Simulation summary

| crystal | space group | case | functional | result | experimental value |
|---|---|---|---|---|---|
| scandium zirconium cobalt nitride (Sc4Zr2Co2N) | C2/m, no. 12 | - | r²SCAN | net magnetization 0.00 μB/atom | - |
| Rb7Na4PbCe4F24 | P2, no. 3 | - | r2SCAN+U | heat of formation -3.45 eV atom⁻¹ | - |
| Cu-Au-Al compound Cu4Au3Al | P4/mmm, no. 123 | (111) surface | r²SCAN | surface energy γ 1.26 J m⁻² | - |
| magnesium mercury selenide (Mg2Hg3Se5) | I-4m2, no. 119 | - | r²SCAN | volume per atom 28.1 Å3/atom | - |
| cesium lanthanum zinc telluride (CsLaZnTe3) | Cmcm, no. 63 | - | r²SCAN | volume per atom 39.7 Å3/atom | volume 37.97 Å³/atom (153 K, diffraction) |
| LiMg6ScO8 | Fm-3m | - | r²SCAN | net magnetization 0.00 μB/atom | - |
| Fe-Al compound Fe5Al | C2/m, no. 12 | - | r²SCAN | calculated energy gap 0.00 eV | - |
| scandium chromite | R-3, no. 148 | ion: Cu, by: interstitial, directions: 1 | r2SCAN (on a learned potential's structures, which DFT didn't relax again where its forces were small, with any size correction from that potential's own relaxations) | diffusion barrier of interstitial copper along the most favourable path 1.452 eV | - |